(110) Sc3ZnAl2 surface (space group P4/mmm, No. 123), 9.3 Å slab by HISS -> theoretical band-gap energy 0.00 eV
YHg3 (space group P63/mmc, No. 194) by r²SCAN+SOC -> near-Fermi-level density of states (DOS, window half-width ≈ 0.4 eV) 0.491 states/eV per atom
Fr3K2AgSb2 (space group R-3m, No. 166), tin-on-antimony substitution (SnSb), 1/8 substitution by BEEF-vdW (remark: doubtful: it includes the strain energy of another functional's geometry) -> substitution energy E_sub 1.35 eV
(100) CaMnFeGe2 surface (space group I-4m2, No. 119), 5.8 Å slab by HSE06 hybrid DFT (remark: doubtful) -> workfunction 3.63 eV
Cu2AlGaBr8 (space group C2, No. 5) by PET-OMat-S (machine-learned potential) -> K0 6 GPa
BiO₂ (space group No. 2), iridium on the bismuth site (6-fold site), 1/12 substitution by HSE06 hybrid DFT (remark: doubtful) -> theoretical largest energy gap near the Fermi level 0.920 eV; vs experiment: undoped BiO2 (C2/c): optical gap = 2.0 eV (at an unstated temperature)
MnB2GeO6 (space group R-3, No. 148), neutral missing manganese atom (VMn), 40-atom supercell by r²SCAN+rVV10 -> theoretical largest energy gap near the Fermi level 2.409 eV, theoretical occupied-unoccupied gap 0.000 eV
Sr2TiAlO6 (space group Fm-3m, No. 225) by BLYP -> near-Fermi-level density of states (DOS, window half-width ≈ 0.4 eV) 0.471 states/eV per atom
Ti2MoGe2Si4 (space group C222, No. 21) by r²SCAN+SOC -> near-Fermi-level density of states (DOS, window half-width ≈ 0.2 eV) 0.283 states/eV per atom
IrCuO4 (space group I41md), (110) surface, 6.6 Å film by r2SCAN meta-GGA -> workfunction 6.82 eV
Zr2Cu3AgSi4 (space group C222) by optPBE-vdW -> heat of formation -0.30 eV/atom
Ta2CSeTe (space group P3m1), N substituting for C, 1 in 7 by MVS -> near-Fermi-level density of states (DOS, window half-width ≈ 0.4 eV) 0.231 states/eV per atom
CsRbAgSb (space group P21/m), neutral Rb vacancy, 32-atom cell by DSH (remark: doubtful: the k-mesh, or the interpolation on it, may be too coarse) -> theoretical largest energy gap near the Fermi level 1.534 eV
Ti7Bi (space group I4/mmm, No. 139), niobium-on-titanium substitution (NbTi) (next to 4 Bi and 8 Ti), 1/28 substitution by DFT (PBEsol) (remark: doubtful: it relaxed to a cell whose proportions differ from the given one's by over 8%) -> substitution energy E_sub 0.54 eV
TaNb4Mn5 (space group P4/mmm), (101) surface, 8.9 Å film by r²SCAN+SOC -> workfunction 3.79 eV
(100) RbK2OsO4 surface (space group I-4m2, No. 119), 15.8 Å slab by DFT (PBEsol) -> surface energy γ 0.48 J/m^2
Sr2IrN2 (space group I4/mmm, No. 139), neutral missing strontium atom (VSr), 25-atom host supercell, chemical potentials taken from the elemental phases by HSE06 hybrid DFT (remark: doubtful: it includes the strain energy of another functional's geometry) -> formation energy 2.33 eV
TaMoReSe6 (space group Cm), sheet, 2 layers by optB88-vdW -> cleavage energy 0.42 J/m^2
ZrTiN (space group Pmn21, No. 31) by MACE-MPA-0 (machine-learned potential) -> volume 14.3 A^3/atom
Ti5NbRu6 (space group Immm, No. 71), neutral nitrogen interstitial (N_{i}), 24-atom host supercell, chemical potentials taken from the elemental phases by r2SCAN meta-GGA -> formation energy -0.39 eV
In4Al2N5As (space group Cm), Zn substituting for Al (4-fold site), 1 in 6 by r2SCAN meta-GGA -> near-Fermi-level density of states (DOS, window half-width ≈ 0.4 eV) 0.036 states/eV per atom
IrRhGe4 (space group I41/amd) by r²SCAN-L -> theoretical band-gap energy 0.00 eV
Y2Hf4C3N3 (space group P2/m, No. 10) by r2SCAN meta-GGA -> volume 13.0 A^3/atom
Ba4Hf2ZrTiS12 (space group I4mm) by evGW@r²SCAN -> theoretical band-gap energy 1.57 eV